Calculated properties

We ran MS0 on LiBSe2 (space group I-42d) (under uniaxial strain of -1.5% in the [001] direction, other dimensions fixed) and found that its orientationally averaged effective hole mass (harmonic average) is 0.410 m_0, its median photon energy hν for optical transitions is 6.791 eV, its strain energy is 1.174 meV/atom and its σ_uniaxial (tensile > 0) is -1.226 GPa.
When Ga2Mg3O6 (space group R3m) (constrained to the Mg3In2O6 lattice) is calculated with DFT-HSE06 (remark: doubtful), the orientationally averaged effective hole mass (harmonic average) is 2.775 m_0.
When SeO3 (space group Cmcm) (at 4 GPa) is calculated with rev-vdW-DF2 (remark: doubtful), the orientationally averaged effective hole mass (harmonic average) is 2.095 m_0.
We ran DFT-r2SCAN on Zn4CdSe3Te2 (space group Cm) ((001)-plane biaxial strain: +0.8%) (remark: doubtful) and found that its orientationally averaged effective hole mass (harmonic average) is 0.280 m_0.
When MgBaAsH (space group P4/nmm) is calculated with SCAN+rVV10, the orientationally averaged effective hole mass (harmonic average) is 0.569 m_0.
When Bi2O2Se (space group I4/mmm) (+1.5% [100] uniaxial strain) is calculated with DFT-r2SCAN, the orientationally averaged effective hole mass (harmonic average) is 0.510 m_0, the strain energy is 1.687 meV/atom and the σ_uniaxial (tensile > 0) is 1.920 GPa. Measurements on unstrained Bi2O2Se (I4/mmm) find a hole mass of 0.3 m_e (single crystal, transverse, ARPES).
We ran DFT (LDA) on Cd3BeSeTe3 (space group P3m1) and found that its orientationally averaged effective hole mass (harmonic average) is 0.192 m_0.
When NbCrBa2O6 (space group Fm-3m) is calculated with WC (remark: not the ground state; doubtful), the orientationally averaged effective hole mass (harmonic average) is 2.762 m_0.
We ran GLLB-SC on Pb2BaTe3 (space group P-3m1) ((0001)-plane biaxial strain: -0.5%) and found that its orientationally averaged effective hole mass (harmonic average) is 0.343 m_0.
We ran DFT-PBEsol on Cd2SrBr6 (space group C2/m) and found that its orientationally averaged effective hole mass (harmonic average) is 1.644 m_0.
When gamma-TeO2 (+6.75% [010]/[100] shear strain) is calculated with GLLB-SC, the orientationally averaged effective hole mass (harmonic average) is 3.551 m_0.
When R-Nb2O5 (space group C2/m) (-1.5% biaxial strain in the (100) plane) is calculated with DFT (LDA), the orientationally averaged effective hole mass (harmonic average) is 1.867 m_0.
We ran DFT-PBEsol on Pb7Se3Te4 (space group R-3m) (R-3m order with 43% unlike pairs) (remark: doubtful) and found that its orientationally averaged effective hole mass (harmonic average) is 0.105 m_0.
When Sc3LuLi4Te8 (space group C2/m) is calculated with DFT-r2SCAN, the orientationally averaged effective hole mass (harmonic average) is 0.267 m_0.
When Sr3Sb2O8 (space group R-3m) ((0001)-plane biaxial strain: -2%) is calculated with DFT-r2SCAN (remark: doubtful), the orientationally averaged effective hole mass (harmonic average) is 2.120 m_0.
When MgZn3S4 (space group P3m1) is calculated with DFT-PBEsol, the orientationally averaged effective hole mass (harmonic average) is 0.472 m_0.